Computed values

## Ge2O3H2 (R-3)
HSE06+D3 results
mass per unit volume: 3.319 g/cm3
nearest-neighbor distance averaged over all atoms: 1.608 Å
unit cell dimension c: 16.07 Å
average distance from the Ge site to its 4 nearest neighbors: 1.688 Å

## NiPdAu2In (P3m1)
r2SCAN results
remark: doubtful: it includes the strain energy of another functional's geometry
heat of formation: -0.07 eV atom⁻¹

## C6H22Br4N2Sn (P-1), under 4 GPa
RS-DDH results
calculated min. direct gap: 6.511 eV

## C12H16Cl2AuN4O2 (P-1), (001)-plane biaxial strain: +0.8%
r2SCAN results
remark: doubtful: the average over energy may be far from the value at the Fermi level itself, and can even change the other way
DOS near E_F (about ±0.4 eV): 0.074 states/eV per atom

## Fe9Al2Pt (P-3m1)
r2SCAN results
mass per unit volume: 8.287 g/cm3
nearest-neighbor distance averaged over all atoms: 2.576 Å
a: 5.195 Å
unit cell dimension c: 6.443 Å
average distance from the Pt site to its 12 nearest neighbors: 2.630 Å

## TiAgAl3 (P3m1), at 10 GPa
EAM (force field) results
volume: 17.2 Å3/atom

## BaTiF6 (R-3m)
PBEsol results
volume: 14.1 Å3/atom

## Ta6W5Al (Immm)
HISS results
volume: 16.7 Å3/atom

## CaSb2O4 (I4/mmm)
LDA results
hole eff. mass (directional harmonic avg.): 1.881 mₑ

## BaAl2O4 (P6322), +1.2% uniaxial strain along [0001]
MS2 results
E_strained − E_unstrained: 1.200 meV/atom
uniaxial normal stress (compression negative): 2.364 GPa

## Cd2Mg3S3Se2 (Imm2), (010)-plane biaxial strain: -0.8%
PBEsol results
electron effective mass: 0.18 mₑ

## Y2ScBiS6 (C2/m)
AK13 results
calculated electronic band gap: 1.36 eV

## Rb2SCl4 (I4/mmm)
MACE-MPA-0+D3(BJ) (machine-learned potential) results
volume: 33.0 Å3/atom

## SrBaHfVO6 (F-43m), spins antiparallel between neighbouring (111) planes
PBEsol results
volume: 12.7 Å3/atom

## H4MnO2Cl2 (C2/m), -3% uniaxial deformation along [001]
r2SCAN results
remark: not the ground state
longest H bond length in the first coordination shell: 0.976 Å
average transverse strain: 0.878 %

## TaNbN2 (Pm), Pm site ordering, fraction of unlike pairs = 42%
SevenNet-0 (machine-learned potential) results
bulk modulus K: 284 GPa

## TaNbCo3Ni3 (Amm2)
r2SCAN results
mass per unit volume: 10.87 g/cm3
nearest-neighbor distance averaged over all atoms: 2.490 Å
a: 4.191 Å
lattice parameter b: 5.108 Å
unit cell dimension c: 8.949 Å
average distance from the Nb site to its 12 nearest neighbors: 2.585 Å

## IrPtPdSi3 (P4mm)
PBEsol results
mass per unit volume: 11.61 g/cm3
nearest-neighbor distance averaged over all atoms: 2.600 Å
a: 2.976 Å
unit cell dimension c: 9.332 Å
average distance from the Ir site to its 8 nearest neighbors: 2.588 Å

## Y4AgZn (P4/mmm)
AM05 results
calculated electronic band gap: 0.00 eV

## Rb2SiAsP (Ima2), on the lattice of K2SiAsP
HSE06 results
nearest-neighbor distance averaged over all atoms: 2.728 Å
average distance from the Rb site to its 10 nearest neighbors: 3.527 Å

## Sr2HfNiO6 (P4/mmm), (110)-plane biaxial strain: -0.75%
PBEsol results
volume: 12.3 Å3/atom

## C7H6N2 (P21), at 1 GPa
r2SCAN+D3(BJ) results
volume: 8.7 Å3/atom
experiment: C7H6N2 (P21) at ambient pressure: volume 9.55 Å³/atom (110 K, diffraction)

## Ca2CdAsBi (Cmc21), at the lattice parameters of Ca2CdSbBi
SOGGA results
remark: doubtful: the gap is so narrow that the bands may be crossed or inverted
calculated electronic band gap: 0.10 eV

## C4H9PO4Se (Pc), under 2 GPa
rVV10 results
calculated electronic band gap: 3.10 eV

## Hf4AuGeC2 (P-6m2), (0001)-plane biaxial strain: -3%
r2SCAN+SOC results
volume: 15.4 Å3/atom

## Na2IrF6 (P-31m), +1% biaxial (0001) strain at constant perpendicular cell length
HSE06 results
net magnetic moment μ: 0.11 μB per atom

## Cu4Hg2SiGeS4Se4 (P1), under 4 GPa
HSE06 results
longest Ge bond length in the first coordination shell: 2.343 Å
volumetric change: -5.179 %

## Hf5In2N3 (R-3m)
PET-OMat-S (machine-learned potential) results
elastic stiffness constant C44: 93.73 GPa
Poisson's ratio (Hill): 0.259
longitudinal wave velocity of the polycrystalline aggregate: 4.720 km s⁻¹
v_t (polycrystal): 2.693 km s⁻¹
elastic Debye temperature θ_D: 354.6 K

## MgAgZn2Se4 (Fmm2)
HSE06 results
calculated electronic band gap: 0.00 eV

## As4GeS8 (F-43m), under 1.5 GPa
HSE06 results
volume: 21.8 Å3/atom

## Sc3VRu4 (R-3m)
rev-vdW-DF2 results
remark: doubtful: it includes the strain energy of another functional's geometry
heat of formation: -0.51 eV atom⁻¹

## Ga3Al5N7P (P3m1)
r2SCAN results
a: 3.203 Å
unit cell dimension c: 21.05 Å
mass per unit volume: 4.200 g/cm3
nearest-neighbor distance averaged over all atoms: 1.936 Å